Calculated properties

NiTa2O6 in P42/mnm by r²SCAN0 => calculated bandgap 5.60 eV
BaCuFTe in P4/nmm, #129, on the r2SCAN structure by HSE06 with spin-orbit coupling => calculated bandgap 1.72 eV; vs expt.: band gap = 2.3 eV (P4/nmm, 298 K, bulk)
CrF3 in R-3c, #167 by PBE0 => calculated bandgap 6.02 eV
argyrodite Ag8GeS6, on the r2SCAN structure by r²SCAN0 => calculated bandgap 2.47 eV; vs expt.: band gap = 1.39 eV (single crystal, photocurrent quantum yield spectra)
Se3Zr in P21/m, #11, on the r2SCAN+rVV10 structure by DD-RSH-CAM with spin-orbit coupling => calculated bandgap 1.03 eV; vs expt.: optical gap = 1.2 eV (Se3Zr type, optical absorption)
AsI3 in R-3, #148 by r²SCAN0 => calculated bandgap 3.87 eV; vs expt.: band gap = 2.08 eV (293 K, indirect, optical absorption)
Bi12TiO20 in I23 by PBE+D3 => calculated bandgap 2.33 eV; vs expt.: optical gap = 2.9 eV (sillenite, approximate absorption edge)
BaIn2O4 in P21/c, #14 by r²SCAN+D3 => calculated bandgap 1.89 eV; vs expt.: band gap = 2.8 eV (monoclinic, powder, diffuse reflectance)
zinc blende CdTe in F-43m, #216 by r²SCANh => calculated bandgap 1.65 eV; vs expt.: band gap = 1.56 eV (zincblende, 300 K)
pyrite-type As2Pt by BLYP => calculated bandgap 0.00 eV; vs expt.: band gap = 0.8 eV (thermal gap)
Dy2S3 in Pnma, on the r2SCAN structure by r²SCAN0 (remark: 4f levels left out) => calculated bandgap 2.37 eV; vs expt.: band gap = 1.77 eV (orthorhombic)
RbOs2O6 in Fd-3m by B3LYP => calculated bandgap 0.00 eV; vs expt.: band gap = 0 eV (a metal, no gap)
zinc blende BeSe in F-43m, #216, on the r2SCAN structure by QSGW with the vertex => calculated bandgap 4.38 eV; vs expt.: band gap = 4.2 eV
BaCuFS in P4/nmm, #129, on the r2SCAN structure by LAK => calculated bandgap 2.00 eV; vs expt.: optical gap = 3.2 eV (at about 300 K)
hexagonal O3Pr2 by PBE+D3 (remark: 4f levels left out) => calculated bandgap 3.77 eV; vs expt.: band gap = 3.9 eV (single crystal, optical absorption edge)
P2S6Zn2 in C2/m, #12, on the r2SCAN+rVV10 structure by r²SCAN0 => calculated bandgap 4.19 eV; vs expt.: optical gap = 3.4 eV
antifluorite K2S, on the r2SCAN+rVV10 structure by DD-RSH-CAM => calculated bandgap 4.90 eV
marcasite-type As2Os by r2SCAN => calculated bandgap 0.80 eV; vs expt.: band gap = 0.9 eV (powder, 300 K, optical reflectance)
β-NaFeO2-type InLiS2 by r²SCANh => calculated bandgap 3.39 eV; vs expt.: band gap = 3.57 eV (orthorhombic, direct)
Na2O7Ti3 in P21/m, #11 by r2SCAN => calculated bandgap 3.55 eV; vs expt.: optical gap = 3.7 eV (pristine, undoped, UV-vis diffuse reflectance)
NaCaB5O6(OH)6·5H2O in P-1, #2 by rVV10 => calculated bandgap 4.86 eV
filled skutterudite CeRu4Sb12 by r²SCAN0 => calculated bandgap 0.00 eV; vs expt.: optical gap = 0.05 eV (charge hybridization gap, metallic conduction, low temperature, optical conductivity)
Cs3Cu2I5 in Pnma, #62, on the r2SCAN+rVV10 structure by PBEsol-1/2 => calculated bandgap 3.97 eV; vs expt.: optical gap = 4.1 eV (300 K, lowest peak of the photoluminescence excitation spectrum)
Al3LiN4Sr in P-1, #2, on the r2SCAN structure by DD-RSH-CAM with spin-orbit coupling => calculated bandgap 4.91 eV; vs expt.: band gap = 4.7 eV
NiPS3 in C2/m, #12 by rev-vdW-DF2 => calculated bandgap 0.48 eV; vs expt.: optical gap = 1.8 eV (roughly, the onset of absorption above weak d–d peaks, between 10 and 400 K, by spectroscopic ellipsometry, on a single crystal)
KNb3O8 in Cmcm, #63, on the r2SCAN structure by r²SCAN with its own U and V => calculated bandgap 4.04 eV; vs expt.: optical gap = 3.06 eV (solid-state synthesis, photocatalyst powder)
CdSiP2 in I-42d, on the r2SCAN structure by HSE06 => calculated bandgap 2.00 eV; vs expt.: band gap = 2.2 eV
BLiO3Sr in P21/c, #14 by HSE06 => calculated bandgap 6.17 eV; vs expt.: BLiO3Sr (P21/c): optical gap = 5.81 eV (powder, Gd-doped phosphor study, sol-gel, diffuse reflectance)
RbTi2(PO4)3 in R-3c by PBE => calculated bandgap 2.69 eV
Ba2InSbSe5 in Cmc21 by HSE06 => calculated bandgap 1.51 eV; vs expt.: band gap = 1.92 eV (powder)
tetragonal InTe2Tl in I4/mcm, #140 by vdW-DF2 => calculated bandgap 0.65 eV; vs expt.: band gap = 0.86 eV (indirect)
monoclinic Al2Mo3O12 by HSEsol => calculated bandgap 5.47 eV